First-principles data

Ta₂AgKO₆ in R32, rhombohedral
functional: GGA-PBEsol
formation energy: -2.39 eV per atom

GaTlSeTe in P6₃mc, hexagonal
functional: r²SCAN+D3(BJ)
formation energy: -0.29 eV per atom

NbW₂C₃ in Immm, orthorhombic
functional: LAK
remark: doubtful: it includes the strain energy of another functional's geometry
formation energy: 0.02 eV per atom

AlB2N3 in P3m1
functional: LDA
remark: doubtful: it includes the strain energy of another functional's geometry
formation energy: -0.97 eV per atom

ordered Sr₀.₂Ca₀.₈Co in P2₁/m, monoclinic
functional: GGA-PBE
formation energy: 0.17 eV per atom

ordered YMg₁.₅Zn₂.₅ in Amm2, orthorhombic
functional: GGA-PBEsol
formation energy: -0.13 eV per atom

HfRu2TiO8 in P4mm
functional: WC
remark: doubtful: it includes the strain energy of another functional's geometry
formation energy: -2.02 eV per atom

SiAl₂ in I4/mmm, tetragonal
functional: PET-OMAD-S (machine-learned potential)
formation energy: 0.11 eV per atom

SnFe₂SrO₆ in P4/mmm, tetragonal
functional: GGA-PBE
formation energy: -1.52 eV per atom

Ni₆Gd₃Mg₂ in Im3̄m, cubic
functional: PBE+U
formation energy: -0.30 eV per atom

SnZnAu₂O₄ in P3̄m1, trigonal
functional: MACE-MPA-0 (machine-learned potential)
formation energy: -0.87 eV per atom

GeZrCSn in Pmm2, orthorhombic
functional: GGA-PBE
formation energy: 0.30 eV per atom

NiLa₂P₂Se in P6̄m2, hexagonal
functional: GGA-PBEsol
formation energy: -0.71 eV per atom

HfZrNi2Al2 in P-62m
functional: PET-OMat-S (machine-learned potential)
formation energy: -0.65 eV per atom

FeCo in Cmmm, orthorhombic
functional: PET-OMat-S (machine-learned potential)
formation energy: -0.02 eV per atom

Zn₂Mg₅O₇ in Immm, orthorhombic
functional: vdW-DF-cx
formation energy: -2.54 eV per atom

Ga2AsSb in P-4m2
functional: GGA-PBE
formation energy: 0.03 eV per atom

delafossite AgInO2 in R-3m
functional: PBEsol+D3(BJ)
remark: doubtful: it includes the strain energy of another functional's geometry
formation energy: -1.07 eV per atom

cubic perovskite MnLaO₃
functional: WC
remark: doubtful: it includes the strain energy of another functional's geometry
formation energy: -2.68 eV per atom
measured: MnLaO3 (Pnma): formation enthalpy = -1425 kJ/mol (298.15 K, experimental standard enthalpy)

TiTaRu2 in Pmma
functional: r²SCAN
remark: doubtful: it includes the strain energy of another functional's geometry
formation energy: -0.60 eV per atom

VTaN in P4/nmm, tetragonal
functional: r²SCAN
formation energy: -1.01 eV per atom

ordered Ge₁.₅Si₁.₅N₄ in R3, rhombohedral
functional: GGA-PBE
remark: doubtful: it includes the strain energy of another functional's geometry
formation energy: -0.41 eV per atom

In3Cu5O4 in Cm
functional: GGA-PBEsol
formation energy: -0.44 eV per atom

PbSi2Ge3 in P3m1
functional: r²SCAN
remark: doubtful: it includes the strain energy of another functional's geometry
formation energy: 0.19 eV per atom

MgSiP₂ in Pna2₁, orthorhombic
functional: MACE-MPA-0 (machine-learned potential)
formation energy: -0.44 eV per atom

BaSb₂ in C2/m, monoclinic
functional: GGA-PBEsol
formation energy: -0.72 eV per atom

Pt2NiSi6 in P-3m1
functional: LDA
formation energy: -0.46 eV per atom

HfZrNb2O8 in Pm
functional: MACE-MPA-0 (machine-learned potential)
formation energy: -3.03 eV per atom

ordered InGa₀.₅Al₀.₅O₃ in R3, rhombohedral
functional: GGA-PBE
formation energy: -1.92 eV per atom

ZrCuLa₂S₆ in Fm3̄m, cubic
functional: SevenNet-0 (machine-learned potential)
formation energy: -1.29 eV per atom

Cd2Zn2Se3Te in Pmm2
functional: revPBE
remark: doubtful: it includes the strain energy of another functional's geometry
formation energy: -0.59 eV per atom

PbAu₂PAs in Amm2, orthorhombic
functional: SevenNet-0 (machine-learned potential)
formation energy: -0.08 eV per atom